DFT results

Crystal; Space group; Case; Method; Remark; Result; measured
PdPtS₄; P2/m, monoclinic; -; rev-vdW-DF2; -; formation energy -0.40 eV per atom; -
AlSiSr; P6̄m2, hexagonal; gallium atom occupying a silicon lattice site (Ga_Si), 1 out of 8; PW91; -; substitution energy -0.08 eV; -
ordered Al₀.₇₅Ga₀.₂₅N; -; two-dimensional (2D) nanosheet; HSE06; -; ionization energy 6.04 eV; -
AsGa₂InP₂; P4mm, tetragonal; -; PBE; -; formation energy -0.01 eV per atom; -
CoGeLaMn; R3m, rhombohedral; -; LDA; -; magnetic moment 0.63 μB per atom; -
bcc In; -; -; PBE; -; volume 27.3 Å³ per atom; In (I4/mmm): volume = 26.14 Å³/atom (diffraction)
I₈Pb₃Sn; P2/m, monoclinic; two-dimensional (2D) nanosheet, 2L; PBE+D3; -; electron affinity 3.86 eV; -
BaFe2TiO6; R3; Sb substituting for Ti, 1 in 4; PBE; -; substitution energy 4.99 eV; -
Hf₂NbO₁₂Pb₄Zr; I4/mmm, tetragonal; -; MACE-MPA-0 (machine-learned potential); -; highest zone-centre vibration of the computed cell 758.4 cm⁻¹; -
NaLiTaNbO6; C2; -; PBE; doubtful: the cell and its end members may not have kept one structure; energy of mixing from Li2TaNbO6 and Na2TaNbO6 in the C2 structure -4.983 meV/atom; -
Fe3Ni5; Amm2; -; PBEsol; -; "density 8.971 g/cm³; mean distance to the nearest neighbour 2.443 Å; lattice constant a 4.033 Å; lattice constant b 4.923 Å; lattice constant c 8.595 Å; mean distance from Ni to its 12 nearest neighbours 2.470 Å"; -
CN₂NbTa₂; Amm2, orthorhombic; -; revPBE; -; density of states within about 0.4 eV of the Fermi level 0.238 states/eV per atom; -